PBEsol run on Fe4Pt5 (I4/mmm), (110) surface, 11.4 Å film finished: density of states within about 0.2 eV of the Fermi level = 1.025 states/eV per atom, spin polarisation near the Fermi level = -54.26 %, largest spin moment on one atom = 3.152 μB
optPBE-vdW run on TiS2 (P63mc), two-dimensional (2D) nanosheet, 3 monolayers finished: cleavage energy = 0.4 J/m²
HSE06 run on Sr3AgIn(001) (Cmcm), 11.3 Å thin film finished: work function = 2.9 eV
rev-vdW-DF2 run on WMoS3Te (R3m), neutral sulfur vacancy (VS) (site 3 of 3), 24-atom supercell, elemental reference states (remark: doubtful: it includes the strain energy of another functional's geometry) finished: formation energy = 3.7 eV
PET-OMAD-S (machine-learned potential) run on Sc2InSe (P63/mmc) finished: volume = 22 Å³ per atom
v2-sregTM run on SrAuP (P-6m2) finished: density of states within about 0.2 eV of the Fermi level = 0.189 states/eV per atom
r2SCAN run on In7PAs4Sb2 (R3m), neutral As vacancy (site 3 of 4), 42-atom cell finished: mean outward shift of the defect site's first shell of neighbours = -0.397 Å, largest shift of a host atom = 1.088 Å
rMS-RPBEl run on CaMg2CdTe2Se2 (I4/mmm) finished: formation energy = -1.0 eV per atom
PET-MAD-S 1.6+D3(BJ) (machine-learned potential) run on Zn4Te3Se (R-3m) finished: bulk modulus = 28 GPa
HSE12s run on SrZrPI(11-20) (R3m), 6.0 Å thin film finished: calculated band gap = 0.0 eV
DD-r2SCANH run on MgAl2Se4 (I-42m) finished: calculated band gap = 3.7 eV
r2SCAN run on PdPt2NiGe2 (P3m1), substitutional iridium impurity at the platinum site (IrPt) (next to 4 Ge, 3 Pd and 3 Pt), 1 in every 12 substituted finished: lattice constant a = 4.003 Å, lattice constant c = 6.491 Å, mean distance from the doped site to its 10 nearest neighbours = 2.732 Å, change in volume per atom = -0.229 %
HISS+SOC run on SiSe2 (Ibam), substitutional tin impurity at the silicon site (SnSi), 25% Sn doping finished: calculated widest gap near the Fermi level = 2.972 eV, calculated gap between filled and empty levels = 2.972 eV [experiment: undoped SiSe2 (phase not stated): band gap 2.4 eV]
PBEsol run on Ca5InGa2 (Fmmm), neutral indium-on-calcium antisite (InCa) (14-fold site), 32-atom supercell finished: density of states within about 0.4 eV of the Fermi level = 0.788 states/eV per atom
PBEsol run on Ca2Pt3NiSi4 (P-4m2) finished: density of states within about 0.4 eV of the Fermi level = 0.471 states/eV per atom
PBEsol run on wolframite-type MgMoO4, substitutional manganese impurity at the molybdenum site (MnMo), 1 in every 4 substituted finished: net spin moment of the cell = 1 μB, largest spin moment on one atom = 0.954 μB
PBEsol run on Ba2La2NiTe2O12 (R-3), neutral lanthanum vacancy (VLa), 38-atom supercell, elemental reference states finished: formation energy = 12.6 eV
PBEsol run on La2MnPt9 (P4/mmm), neutral Pt vacancy (site 2 of 4), 24-atom cell, from the pure elements finished: formation energy = 0.9 eV
r2SCAN+rVV10 run on Co5Ni2Ga (Amm2), neutral nickel-on-cobalt antisite (NiCo) (site 1 of 3), 32-atom supercell finished: density of states within about 0.4 eV of the Fermi level = 0.803 states/eV per atom, spin polarisation near the Fermi level = -61.08 %, net spin moment of the cell = 38.3 μB, largest spin moment on one atom = 1.982 μB
r2SCAN run on VSn2(101) (I4/mcm), 4.1 Å thin film finished: work function = 4.3 eV
HSE06+D3(BJ) run on ZrS3 (P21/m), Ag substituting for Zr, 25% Ag finished: calculated gap between filled and empty levels = 0.000 eV
HSE06 run on Hg5Se3Te2(010) (Imm2), 11.1 Å thin film finished: electron affinity = 4.6 eV
HSE06 run on Sr4HgPb2 (R-3m), Lu substituting for Sr (7-fold site), 1 in 16 (remark: doubtful) finished: calculated gap between filled and empty levels = 0.173 eV, net spin moment of the cell = 1 μB
PBEsol run on Zr2MoSi6(001) (C222), 13.4 Å thin film finished: work function = 3.4 eV
r2SCAN run on half-Heusler ZrPdGe, substitutional copper impurity at the palladium site (CuPd), 1 in every 16 substituted finished: lattice constant a = 6.123 Å, mean distance from the doped site to its 8 nearest neighbours = 2.612 Å, change in volume per atom = -0.478 %
HSE06 run on Sn5Ge11 (Pm), substitutional silicon impurity at the tin site (SiSn) (site 5 of 5), 1 in every 10 substituted finished: calculated gap between filled and empty levels = 0.000 eV
r2SCAN+rVV10 run on Ni4MnFe3 (I4/mmm) (remark: doubtful: it relaxed to a cell whose proportions differ from the given one's by over 8%) finished: density of states within about 0.4 eV of the Fermi level = 0.666 states/eV per atom, spin polarisation near the Fermi level = -58.95 %, highest zone-centre vibration of the computed cell = 337.6 cm⁻¹, largest spin moment on one atom = 3.583 μB, orbital moment of the most magnetic element = 0.006 μB, energy of mixing from NiFe and NiMn in the P4/mmm structure = 46.12 meV/atom
PBEsol run on TiAgF6 (P-1), neutral interstitial oxygen atom (O_i), 32-atom supercell (remark: doubtful: the moment doesn't fit the electron count, so bands are partly filled on this k-mesh) finished: net spin moment of the cell = 3.885 μB, largest spin moment on one atom = 0.580 μB
LDA run on UHg2(11-20) (P6/mmm), 12.7 Å thin film finished: work function = 4.3 eV
HSE06 run on NiO (R-3m) finished: calculated widest gap near the Fermi level = 4.633 eV, calculated gap between filled and empty levels = 4.633 eV, largest spin moment on one atom = 1.688 μB [experiment: band gap 4.0 eV (powder, O K-edge x-ray emission and absorption), ordered moment 2 μB (rhombohedral, for Ni, neutron diffraction)]
PBEsol+DMFT run on MoRu5Co (P3m1), Cu substituting for Ru (site 4 of 10), 10% Cu finished: largest lasting moment of a d shell in the paramagnet = 0.510 μB, largest instantaneous moment of a d shell = 1.762 μB
r2SCAN+SOC run on Ti2IrSi2 (C2/m) finished: density of states within about 0.2 eV of the Fermi level = 0.625 states/eV per atom